{"formula": "nickel monoaluminide", "sg": "No. 166", "case": "(11-20) slab, 6.8 Å thick", "xc": "DFT-LDA", "density of states within about 0.2 eV of the Fermi level [states/eV per atom]": 0.647}
{"formula": "AuAg", "sg": "P-6m2", "case": "(11-20) surface, 8.7 Å film", "xc": "PBEsol+D3(BJ)", "remark": "doubtful: it includes the strain energy of another functional's geometry", "surface energy [J/m²]": 1.87}
{"formula": "W2CrMoO12", "sg": "Cm", "case": "sheet, 1 layer", "xc": "r²SCAN+rVV10", "cleavage energy [J/m²]": 0.42}
{"formula": "B27 titanium monosilicide", "case": "(010) slab, 5.4 Å thick", "xc": "DFT (PBE)", "work function [eV]": 4.09}
{"formula": "lead(II) telluride", "sg": "No. 194", "case": "(010) slab, 3.9 Å thick", "xc": "DFT (PBEsol)", "surface energy [J/m²]": 0.45}
{"formula": "TiVNbHfO8", "sg": "No. 47", "xc": "DFT (PBEsol)", "mean distance from V to its 6 nearest neighbours [Å]": 1.986}
{"formula": "Mg2GeSiN4", "sg": "No. 82", "case": "neutral Si vacancy defect (Vac_Si), vs. pure elements, 40 atoms/cell", "xc": "DFT (PBEsol)", "formation energy [eV]": 11.93}
{"formula": "Al2SeS", "sg": "No. 187", "case": "P incorporated on the Se sublattice (P_Se), doped with 12.5% phosphorus", "xc": "PBE+D3(BJ)", "largest spin moment on one atom [μB]": 0.164}
{"formula": "B20 cobalt monosilicide", "case": "neutral Si vacancy defect (Vac_Si), 32-site supercell, μ_Si at the Si-rich limit", "xc": "DFT (PBE)", "remark": "doubtful: it includes the strain energy of another functional's geometry", "formation energy [eV]": 2.37}
{"formula": "Na3As-type rubidium arsenide", "sg": "No. 194", "case": "(0001) slab, 16.3 Å thick", "xc": "r2SCAN meta-GGA", "calculated band gap [eV]": 0.24}
{"formula": "Ga3N2P", "sg": "No. 156", "xc": "DFT (PBEsol)", "density of states within about 0.4 eV of the Fermi level [states/eV per atom]": 0.061}
{"formula": "alpha-lithium metaaluminate", "sg": "No. 166", "case": "(11-20) slab, 8.5 Å thick", "xc": "DFT (PBEsol)", "remark": "doubtful: it includes the strain energy of another functional's geometry", "surface energy [J/m²]": 2.16}
{"formula": "zirconium titanate", "sg": "No. 119", "case": "(100) slab, 7.8 Å thick", "xc": "HSE06 hybrid DFT", "calculated band gap [eV]": 4.64, "measured": "bulk ZrTiO4 (alloy, Pbcn): band gap 3.65 eV (diffuse reflectance at room temperature)"}
{"formula": "WMoSi4", "sg": "C2/m", "case": "(100) surface, 3.9 Å film", "xc": "optB88-vdW", "remark": "doubtful: it includes the strain energy of another functional's geometry", "surface energy [J/m²]": 2.30}
{"formula": "AgScP2S6", "sg": "No. 163", "xc": "PET-MAD-S 1.6+D3(BJ) (machine-learned potential)", "formation energy [eV per atom]": -0.88}
{"formula": "TiCsICl2", "sg": "No. 123", "xc": "SevenNet-l3i5 (machine-learned potential)", "remark": "doubtful: the cell and its end members may not have kept one structure", "energy of mixing from CsTiCl3 and CsTiI3 in the Pm-3m structure [meV/atom]": 22.65}
{"formula": "In2AlScO6", "sg": "No. 146", "xc": "DFT (PBEsol)", "remark": "doubtful", "hole mass (harmonic mean over directions) [m_e]": 2.433}
{"formula": "Cd3ZnLi4As4", "sg": "No. 215", "xc": "DFT (PBE)", "shear modulus (Hill average) [GPa]": 29.77, "Young's modulus (Hill average) [GPa]": 73.52, "highest zone-centre vibration of the computed cell [cm⁻¹]": 313.0, "energy of mixing from LiCdAs and LiZnAs in the F-43m structure [meV/atom]": 4.543, "Poisson's ratio (Hill average)": 0.235, "longitudinal speed of sound in a polycrystal [km/s]": 4.148}
{"formula": "BiLaOSe2", "sg": "No. 129", "xc": "r2SCAN meta-GGA", "calculated band gap [eV]": 0.91}
{"formula": "InGa2AlO6", "sg": "R3", "xc": "DFT (PBE)", "calculated widest gap near the Fermi level [eV]": 2.489, "calculated gap between filled and empty levels [eV]": 2.489}
{"formula": "Zr2S3Se", "sg": "No. 156", "case": "P incorporated on the S sublattice (P_S) (site 2 of 3), substitution level 1/12", "xc": "PBE+D3(BJ)", "remark": "doubtful", "density of states within about 0.4 eV of the Fermi level [states/eV per atom]": 0.325}
{"formula": "MoW3Te8", "sg": "No. 6", "xc": "HSEsol", "calculated band gap [eV]": 0.00}
{"formula": "Sb4AsPS4", "sg": "No. 8", "xc": "PET-OMAD-S (machine-learned potential)", "shear modulus (Hill average) [GPa]": 22.47, "Young's modulus (Hill average) [GPa]": 55.28, "highest zone-centre vibration of the computed cell [cm⁻¹]": 334.1, "energy of mixing from Sb2AsS2 and Sb2PS2 in the C2/m structure [meV/atom]": 3.678}
{"formula": "Sc2Lu5LaO12", "sg": "No. 8", "xc": "DFT (PBE)", "calculated band gap [eV]": 3.80}
{"formula": "HfTi2CN2", "sg": "No. 107", "case": "neutral Ti on the Hf site (Ti_Hf), 30-atom host supercell", "xc": "DFT (PBEsol)", "density of states within about 0.4 eV of the Fermi level [states/eV per atom]": 0.318}
{"formula": "Zr2AlRu3", "sg": "P-3m1", "xc": "DFT (PBEsol)", "Drude plasma energy (along c) [eV]": 4.866, "resistivity times mean free path, ρλ (mean over directions) [10⁻¹⁶ Ω m²]": 16.27, "resistivity times mean free path, ρλ (in the basal plane) [10⁻¹⁶ Ω m²]": 19.61, "resistivity times mean free path, ρλ (along c) [10⁻¹⁶ Ω m²]": 12.14, "Poisson's ratio (Hill average)": 0.304, "longitudinal speed of sound in a polycrystal [km/s]": 6.047}
{"formula": "chalcopyrite silver aluminum diselenide", "sg": "No. 122", "case": "(110) slab, 6.4 Å thick", "xc": "DFT (PBEsol)", "ionization potential [eV]": 5.89}
{"formula": "Na2PtH6", "sg": "Fm-3m", "case": "(110) surface, 5.1 Å film", "xc": "TPSS", "calculated band gap [eV]": 4.53}
{"formula": "HfSSe", "sg": "No. 12", "case": "2D form, 3 layers thick", "xc": "r2SCAN meta-GGA", "ionization potential [eV]": 5.99}
{"formula": "lithium metagermanate", "sg": "No. 36", "xc": "DFT (PBEsol)", "calculated band gap [eV]": 3.70, "measured": "optical gap 6.0 eV"}
{"formula": "fcc scandium", "case": "(111) slab, 8.1 Å thick", "xc": "DFT (PBE)", "calculated band gap [eV]": 0.00, "measured": "bulk Sc (phase not stated): band gap 0 eV (metallic, no gap)"}
{"formula": "Zn2SeTe", "sg": "No. 156", "case": "(11-20) slab, 8.4 Å thick", "xc": "DFT (PBE)", "mean distance to the nearest neighbour [Å]": 2.484, "distance between the film's outermost nuclei [Å]": 7.020, "shortest distance between two atoms [Å]": 2.405}